Computed values

We ran BEEF-vdW on CsNaMg2P2 (P4mm) and found that its theoretical E$_g$ (direct) is 1.091 eV.
When B$_4$P$_2$AsSb (Amm2) (pressure: 2.5 GPa) is calculated with DFT (r2SCAN), the theoretical E$_g$ (direct) is 0.906 eV.
We ran hybrid DFT (HSE06) on ordered Mg$_{0.5}$Zn$_{0.5}$Se (P$\bar{4}$m2) and found that its theoretical E$_g$ (direct) is 2.923 eV.
When BaSr$_2$Bi$_2$ (P$\bar{3}$m1) is calculated with hybrid DFT (HSE06) (remark: doubtful: two programs disagree under PBEsol), the theoretical E$_g$ (direct) is 1.342 eV.
When In$_2$O$_3$ (R$\bar{3}$) is calculated with LDA (VWN), the theoretical E$_g$ (direct) is 1.153 eV. Experimentally, In2O3 (cubic, Ia-3) has a band gap of 2.8 eV (direct).
When Rb2TiCl6 (P-3m1) (on the lattice of Cs2TiCl6) is calculated with MGGAC, the theoretical E$_g$ (direct) is 2.748 eV.
When ordered Hf$_{0.5}$Zr$_{0.5}$S$_2$ (C2/m) (uniaxial strain ∥ [010]: -3%) is calculated with HSE06+D3(BJ), the theoretical E$_g$ (direct) is 1.519 eV.
We ran DFT (PBEsol) on ZrAuIn (F$\bar{4}$3m) and found that its theoretical E$_g$ (direct) is 0.525 eV.
We ran hybrid DFT (HSE06) on HgCd$_4$S$_2$Se$_3$ (R3m) and found that its theoretical E$_g$ (direct) is 1.160 eV.
We ran DD-RSH-CAM on Sn$_2$TaNbO$_7$ (Cm) (uniaxial strain ∥ [001]: +1%) and found that its theoretical E$_g$ (direct) is 3.257 eV.
When GaAl$_2$Sb$_3$ (P3m1) is calculated with hybrid DFT (HSE06), the theoretical E$_g$ (direct) is 1.195 eV.
When In$_5$GaN$_6$ (P31m) is calculated with HSE12+SOC, the theoretical E$_g$ (direct) is 1.370 eV.
We ran DFT (PBEsol) on Al2GaInSb4 (Pmm2) and found that its theoretical E$_g$ (direct) is 0.502 eV.
When ZnZrF$_6$ (R$\bar{3}$) is calculated with optB88-vdW (remark: doubtful: it relaxed to a cell whose proportions differ from the given one's by over 8%), the theoretical E$_g$ (direct) is 6.114 eV.
When Na4Se3S (P3m1) is calculated with hybrid DFT (HSE06), the theoretical E$_g$ (direct) is 1.635 eV.
We ran hybrid DFT (HSE06) on BaLa$_2$ZnS$_5$ (I4/mcm) and found that its theoretical E$_g$ (direct) is 2.330 eV.
When Pb$_2$Hg$_2$Zn$_3$Te$_7$ (R3m) (keeping the Cd$_2$Hg$_2$Zn$_3$Te$_7$ lattice) is calculated with r2SCAN+rVV10, the theoretical E$_g$ (direct) is 0.964 eV.
When K$_2$NaIrH$_6$ (Fm$\bar{3}$m) is calculated with DFT-LDA, the theoretical E$_g$ (direct) is 2.409 eV.
When MgHg2ZnTe4 (P3m1) is calculated with GW (G0W0@HSE06), the theoretical E$_g$ (direct) is 1.032 eV.
When Ba$_2$MgH$_6$ (P$\bar{3}$m1) is calculated with DFT-LDA, the theoretical E$_g$ (direct) is 2.690 eV.
When Ag$_2$TlBiI$_4$Br$_2$ (P1) (keeping the Na$_2$TlBiI$_4$Br$_2$ lattice) is calculated with DD-PBE0, the theoretical E$_g$ (direct) is 3.349 eV.
When RbIO$_3$ (R3m) is calculated with hybrid DFT (HSE06) (remark: doubtful: two programs disagree under PBEsol), the theoretical E$_g$ (direct) is 4.256 eV. Experimentally, it has a band gap of 4.0 eV (powder).
We ran ωB97X on ordered Ba$_{0.75}$Sr$_{0.25}$O (Pm$\bar{3}$m) and found that its theoretical E$_g$ (direct) is 8.390 eV.
When ZnGeO$_3$ ilmenite is calculated with hybrid DFT (HSE06), the theoretical E$_g$ (direct) is 4.553 eV.
When CsAcO2 (P63/mmc) is calculated with MVS, the theoretical E$_g$ (direct) is 3.522 eV.
We ran MN15 on cubic spinel Ge$_3$N$_4$ (uniaxial strain ∥ [111]: +3%) and found that its theoretical E$_g$ (direct) is 5.033 eV.
When LiScPb$_2$O$_6$ (R3) (uniaxial strain ∥ [11$\bar{2}$0]: +1.6%) is calculated with BLYP, the theoretical E$_g$ (direct) is 1.319 eV.
We ran evGW0@PBEsol on TeS$_2$ (C2) (+2.4% (100) biaxial strain) and found that its theoretical E$_g$ (direct) is 1.809 eV.
We ran hybrid DFT (HSE06) on Cd3HgTe4 (R3m) (+2.25% uniaxial strain along [1-100]) and found that its theoretical E$_g$ (direct) is 0.825 eV, its E$_{strained}$ − E$_{unstrained}$ is 2.365 meV atom⁻¹ and its tension-positive uniaxial stress is 0.967 GPa. In experiments on Cd0.75Hg0.25Te (alloy, F-43m), the optical gap is 1.03 eV (film, electrodeposited, annealed at 300 C, optical absorption).
When Si4Ge3Sn (Cm) (-3% biaxial strain in the (001) plane) is calculated with HSEsol (remark: doubtful), the theoretical E$_g$ (direct) is 0.648 eV.
When Mg$_2$ZnO$_3$ (Immm) (pressure: 8 GPa) is calculated with DD-RSH-CAM, the theoretical E$_g$ (direct) is 7.313 eV.
We ran DFT (PBEsol) on Cd$_3$ZnSe$_3$Te (Pm) and found that its theoretical E$_g$ (direct) is 0.597 eV.